First-principles data

orthorhombic NaFeCl4 (sodium tetrachloroferrate(III)) (No. 19) by r2SCAN+U -> cell volume per atom 26.3 Å3/atom [lab value: volume = 26.45 Å³/atom (diffraction)]
tetragonal Ba4Pt2Sn (No. 122) by DFT (r2SCAN) -> cell volume per atom 36.3 Å3/atom
MnVBr6 (R-3) by r2SCAN+U -> cell volume per atom 26.8 Å3/atom
K2Ni(CO3)2 (C2/m) by DFT (r2SCAN) -> cell volume per atom 11.8 Å3/atom
trigonal RbSbO3 (No. 143) by DFT (r2SCAN) -> cell volume per atom 16.8 Å3/atom
trigonal Mg2ZnP2 (No. 164) by DFT (r2SCAN) -> cell volume per atom 18.3 Å3/atom
sodalite-type silicon(IV) oxide by DFT (PBE) -> cell volume per atom 20.3 Å3/atom [lab value: SiO2 (P3221): volume = 12.55 Å³/atom (diffraction)]
orthorhombic BaSrLu2O5 (No. 63) by DFT (r2SCAN) -> cell volume per atom 15.6 Å3/atom
tetragonal KPt4BAs2 (No. 123), nonmagnetic calculation by DFT (r2SCAN) -> cell volume per atom 18.8 Å3/atom
LuPdN (P4/mmm) by DFT (PBE) -> cell volume per atom 15.2 Å3/atom
tetragonal CaBeGe (No. 129) by DFT (PBE) -> cell volume per atom 18.8 Å3/atom
Ba8CuS (P-3m1) by DFT (r2SCAN) -> cell volume per atom 54.2 Å3/atom
orthorhombic Gd2Al3Ge4 (No. 64) by DFT (r2SCAN) -> cell volume per atom 19.4 Å3/atom
tetragonal Rb2PdSe2S4 (No. 84) by DFT (PBEsol) -> cell volume per atom 26.6 Å3/atom
YNi5 (P6/mmm) by DFT (r2SCAN) -> cell volume per atom 13.2 Å3/atom [lab value: volume = 13.65 Å³/atom (diffraction)]
orthorhombic Lu2CuFeO5 (No. 31) by DFT (r2SCAN) -> cell volume per atom 13.1 Å3/atom
Sr4Au7Sn9 (P-4m2) by DFT (r2SCAN) -> cell volume per atom 25.8 Å3/atom
LiAlSe2 (I-42d) by DFT (PBE) -> cell volume per atom 23.7 Å3/atom
Ra3As2S8 (C2/c) by r2SCAN+rVV10 -> cell volume per atom 28.1 Å3/atom
triclinic C2H2NBr2 (No. 2) by r2SCAN+D4 -> cell volume per atom 16.6 Å3/atom
tetragonal CsPaOCl4 (No. 124), nonmagnetic calculation by DFT (r2SCAN) -> cell volume per atom 33.0 Å3/atom
tetragonal RbZn4TlSb4 (No. 79) by DFT (r2SCAN) -> cell volume per atom 26.8 Å3/atom
orthorhombic RbSnCl3 (rubidium trichlorostannate) (No. 62) by r2SCAN+rVV10 -> cell volume per atom 31.4 Å3/atom
hexagonal Li2BeC (No. 194) by DFT (r2SCAN) -> cell volume per atom 8.3 Å3/atom
Hf6NiAs2 (P-62m) by DFT (r2SCAN) -> cell volume per atom 18.7 Å3/atom
tetragonal SrYCuH6 (No. 107) by r2SCANh -> cell volume per atom 9.9 Å3/atom
monoclinic CsAlS2 (No. 15) by r2SCAN+rVV10 -> cell volume per atom 30.1 Å3/atom
rock salt scandium monoantimonide by r2SCAN+rVV10 -> cell volume per atom 25.2 Å3/atom [lab value: volume = 25.05 Å³/atom (diffraction)]
CaPt2Pb (P63/mmc) by r2SCAN+rVV10 -> cell volume per atom 20.9 Å3/atom
orthorhombic AlCrSe3 (No. 62) by DFT (PBE) -> cell volume per atom 24.3 Å3/atom
hexagonal La3CrN3 (No. 176) by DFT (r2SCAN) -> cell volume per atom 18.4 Å3/atom
rhombohedral Tm2Ag5In (No. 166) by DFT (PBE) -> cell volume per atom 20.6 Å3/atom